Computed values

Ni2PI (010) surface in Cm, 3.7 Å film / DFT (LDA) / density of states within about 0.2 eV of the Fermi level: 0.443 states/eV per atom
sodium lithium fluoride (Na3LiF4) in Pm-3m / r2SCAN+D4 / volume: 11.2 Å³ per atom
Ni-Ag-Al compound Ni3AgAl6 in P-3m1 / MACE-MPA-0 (machine-learned potential) / bulk modulus: 126 GPa
Ti2NbAl5 in Pmm2, neutral Nb-on-Al antisite (site 2 of 5), under -3% of biaxial strain in the (100) plane ({100} on the underlying tetragonal axes), 32-atom cell, from the pure elements / MACE-MPA-0 (machine-learned potential) / defect formation energy: 0.89 eV
NbWS4 in P-6m2, Ta substituting for Nb, 1 in 4 / vdW-DF / density of states within about 0.4 eV of the Fermi level: 0.356 states/eV per atom
B2 ScAg in Pm-3m, (110) surface, 9.6 Å film / DFT-PBEsol / density of states within about 0.2 eV of the Fermi level: 1.060 states/eV per atom
Cd2ZnS3 in P3m1, Mn substituting for Zn, 1 in 4 / DFT-HSE06 / theoretical widest gap near the Fermi level: 2.221 eV / theoretical gap between filled and empty levels: 2.221 eV / net spin moment of the cell: 5 μB / largest spin moment on one atom: 4.480 μB
Sn3S2Se3Te, 2D sheet / DFT-HSE06 (remark: doubtful) / electron affinity: 5.22 eV
indium gallium telluride (In3GaTe4) in I-42m, (100) surface, 8.3 Å film / PET-MAD-S 1.6 (machine-learned potential) / surface energy: 0.16 J/m²
rock-salt HfN in Fm-3m, (001) surface, 9.0 Å film / DFT-r2SCAN / surface energy: 1.73 J/m²
Ti-Ga compound Ti2Ga in P6_3/mmc / DFT-PBEsol / lattice constant a: 4.474 Å / lattice constant c: 5.385 Å / density: 5.887 g/cm³ / mean distance to the nearest neighbour: 2.620 Å / shortest distance between two atoms: 2.583 Å [observed: a = 4.514 Å (B8_2 (Ni2In type))]
B2 RhAl (110) surface in Pm-3m, 4.2 Å film / DFT-PBE / work function: 4.76 eV
SiAl7 in P4/mmm, Hg_Si center, 1 in 8 / PBE+D3(BJ) / density of states within about 0.4 eV of the Fermi level: 0.408 states/eV per atom
Co-Ru-Al compound CoRu2Al3 in P-3m1 / PW91 (remark: doubtful: it includes the strain energy of another functional's geometry) / energy of mixing from RuAl and CoAl in the Pm-3m structure: -4.815 meV/atom
Ag-In compound Ag2In3 in P-3m1, (0001) surface, 5.8 Å film / DFT (LDA) (remark: doubtful) / work function: 4.31 eV
Rh-Co compound RhCo in P6_3/mmc / DFT-PBEsol (remark: without LO-TO splitting) / top optical phonon: 273 cm⁻¹
hafnium titanium zirconium oxide (HfTiZr2O8) in C222 / DFT-r2SCAN / energy of formation: -3.60 eV per atom
InGaS3 in R3c / DFT-r2SCAN / hole mass (harmonic mean over directions): 0.655 m_e / shear modulus (Hill average): 22.26 GPa / Young's modulus (Hill average): 61.16 GPa / highest zone-centre vibration of the computed cell: 355.3 cm⁻¹ / energy of mixing from In2S3 and Ga2S3 in the R-3c structure: 18.38 meV/atom / Poisson's ratio (Hill average): 0.374
hafnium zirconium titanium nitride (HfZrTi4N6) in C2/m, V_Ti⁰ center (site 1 of 2), 24-atom cell, from the pure elements / r2SCAN+SOC (remark: doubtful: it includes the strain energy of another functional's geometry) / defect formation energy: 3.24 eV
titanium zirconium oxide (TiZrO4) in P2_1/c / MACE-MPA-0 (machine-learned potential) / energy of formation: -3.30 eV per atom [observed: TiZrO4 (alloy, Pbcn): formation enthalpy -2024 kJ/mol, or -3.497 eV/atom (298 K, oxide-melt solution calorimetry)]
Hf3C2N in Immm, (001) surface, 19.4 Å film / DFT-PBE (remark: doubtful: it includes the strain energy of another functional's geometry) / surface energy: 4.08 J/m²
quartz-type GeO2 / optB88-vdW / theoretical widest gap near the Fermi level: 3.163 eV / theoretical gap between filled and empty levels: 3.163 eV [observed: band gap 6.6 eV (hexagonal, quartz type)]
Zr2SiGeO8 in Pmmm / DFT-PBEsol / volume: 10.9 Å³ per atom
TiTaC2 in P4/mmm, (110) surface, 8.8 Å film / DFT-r2SCAN / mean distance to the nearest neighbour: 2.130 Å / distance between the film's outermost nuclei: 6.694 Å / shortest distance between two atoms: 2.047 Å